DFT results

Compound & Symmetry & System & Functional & Remark & Result & measured \\
\hline
Sr3(BO3)P & P63/mmc & (10-11) surface, ending in half a plane of P over Sr & DFT (r2SCAN) & - & calculated E$_{g}$,surf 0.77 eV & - \\
Mg$_{2}$TeSe & Cm, no. 8 & (0 1 0) slab, top layer Mg$_{2}$TeSe, then Mg$_{2}$TeSe, from the bulk band edges & r²SCAN+rVV10 & - & IP 6.03 eV & - \\
Y$_{3}$Ga$_{5}$O$_{12}$ & Ia$\bar{3}$d, no. 230 & yttrium-site vacancy, at the chemical potential limit most favorable to the defect & r²SCAN with HSE06 band edges & further charges may be stable & formation energy at the VBM for charge state -2 9.42 eV; formation energy at the VBM for charge state -3 11.80 eV & - \\
Ba3Al2As4 & Pnma & (011) surface, ending in Ba over As & r²SCAN+rVV10 & - & directionally averaged tensile surface stress 0.3 N/m & - \\
Sr$_{3}$Cr$_{2}$O$_{8}$ & C2, no. 5 & - & r²SCAN+U & - & V/N 13.8 Å³/atom & Sr3Cr2O8 (R-3m): volume 13.89 Å³/atom (diffraction) \\
ε-CoSi & - & (1 1 1) slab, top layer Si, then 3 Co & DFT (r2SCAN) & - & work function φ 5.07 eV & CoSi (P213): work function 4.87 eV (polycrystal) \\
Hf$_{3}$ZrO$_{8}$ & P1, no. 1 & neutral hafnium-site vacancy, Wyckoff position 1a at (0.53, 0.5, 0.94), Hf-rich limit & DFT (r2SCAN) & - & energy of formation with atoms fixed at their unrelaxed positions 18.75 eV; change in net magnetic moment 2 Bohr magnetons & - \\
SrCa8As6 & R-3 & Sr vacancy, in the growth that favours it most & r²SCAN+rVV10 with HSE06 band edges & - & formation energy at the VBM for charge state 0 2.44 eV; formation energy at the VBM for charge state -1 2.48 eV; formation energy at the VBM for charge state -2 2.64 eV & - \\
HfO2 & Pca21 & Hf vacancy & DFT (r2SCAN) & v_Hf(-4) may not be converged; v_Hf can rearrange into a lower defect & metastable charge-state transition level (3−/4−) referenced to the VBM 1.10 eV & - \\
bct Fe$_{3}$B & - & (1 1 0) slab, top layer Fe, then Fe and FeB & DFT (r2SCAN) & - & surface energy σ 2.34 J/m² & - \\
MgGa2GeN4 & I-42m & N vacancy, in the growth that favours it most & r²SCAN with HSE06 band edges & - & defect formation energy with E$_{F}$ halfway between the VBM and CBM 1.63 eV & - \\
TiTa3O6 & R-3 & (10-11) surface, ending in O over O and Ta & r²SCAN+U & - & directionally averaged tensile surface stress -0.1 N/m & - \\
Ca$_{2}$CuF$_{8}$ & C2/m, no. 12 & (0 1 0) slab, top layer 2 F, then Ca$_{2}$CuF$_{4}$ & DFT (r2SCAN) & - & perpendicular relaxation of the outermost fluorine atoms away from the slab's central plane -0.06 Å & - \\
h-BN & P6$_{3}$/mmc, no. 194 & nitrogen-site vacancy & r²SCAN+rVV10 with HSE06 band edges & The perfect crystal gains by a distortion that a defect or a carrier set off in another calculation, so it is probably unstable at 0 K, and these numbers are for the undistorted form & charge-state transition level (1+/0) referenced to the VBM 3.17 eV; charge-state transition level (1+/0) under the CBM 1.70 eV; charge-state transition level (0/1−) referenced to the VBM 4.28 eV; charge-state transition level (0/1−) under the CBM 0.60 eV & - \\
Sc2PdCu & P4/mmm & (102) surface, ending in Sc2PdCu over Sc2PdCu & DFT (r2SCAN) & - & perpendicular relaxation of the outermost scandium atoms away from the slab's central plane 0.02 Å; perpendicular relaxation of the outermost copper atoms away from the slab's central plane -0.23 Å; perpendicular relaxation of the outermost palladium atoms away from the slab's central plane -0.27 Å & - \\
KLi$_{2}$AsSe$_{4}$ & I$\bar{4}$2m, no. 121 & potassium-site vacancy & r²SCAN+rVV10 with HSE06 band edges & further charges may be stable & charge-state transition level (0/1−) referenced to the VBM 0.66 eV; charge-state transition level (0/1−) under the CBM 1.13 eV & - \\
Li$_{2}$PtH$_{2}$ & Immm, no. 71 & neutral platinum-site vacancy, Pt-rich conditions & DFT (r2SCAN) & - & energy of formation with atoms fixed at their unrelaxed positions 2.37 eV; change in net magnetic moment 0.0 Bohr magnetons & - \\
beta-TaON & - & carbon substitutional on nitrogen, at the chemical potential limit most favorable to the defect & r²SCAN with HSE06 band edges & - & formation energy at the VBM for charge state +3 -1.71 eV; formation energy at the VBM for charge state +2 -0.35 eV; formation energy at the VBM for charge state 0 2.94 eV; formation energy at the VBM for charge state -1 4.15 eV & - \\
Ca$_{3}$HgCl$_{8}$ & R$\bar{3}$m, no. 166 & - & r²SCAN+rVV10 & - & electron affinity of the monolayer 4.86 eV; layer thickness d (between outermost atomic centres) 2.89 Å; relaxation strain of the exfoliated layer -0.7 %; basal spacing of the crystal 5.69 Å; closest atomic contact between neighboring layers 3.68 Å & - \\
chalcopyrite CdGeAs$_{2}$ & - & antisite arsenic on the germanium sublattice & r²SCAN+rVV10 with HSE06 band edges & - & charge-state transition level (1+/0) referenced to the VBM 0.52 eV; charge-state transition level (1+/0) under the CBM 0.00 eV & - \\
Ba(O$_{2}$)$_{3}$ & C2/c, no. 15 & (2 2 $\bar{1}$) slab, top layer O, then half a layer of O, 2 O, half a layer of O and BaO & DFT (r2SCAN) & - & work function φ 4.76 eV & - \\
Hf$_{2}$N$_{2}$S & Immm, no. 71 & phosphorus substitutional on sulfur & r²SCAN with HSE06 band edges & - & photoluminescence linewidth at 300 K for recombination of a conduction-band electron with the defect in charge state 0 0.40 eV & - \\
CsEuBr$_{3}$ & Pnma, no. 62 & (0 1 0) slab, top layer CsBr, then Br, from the bulk band edges & hybrid DFT (HSE06) & - & EA 0.91 eV & - \\
Gd$_{0.25}$Y$_{0.75}$VO$_{4}$ & I4$_{1}$/amd, no. 141 & substitutionally disordered alloy & DFT (r2SCAN) & - & V/N 13.4 Å³/atom & - \\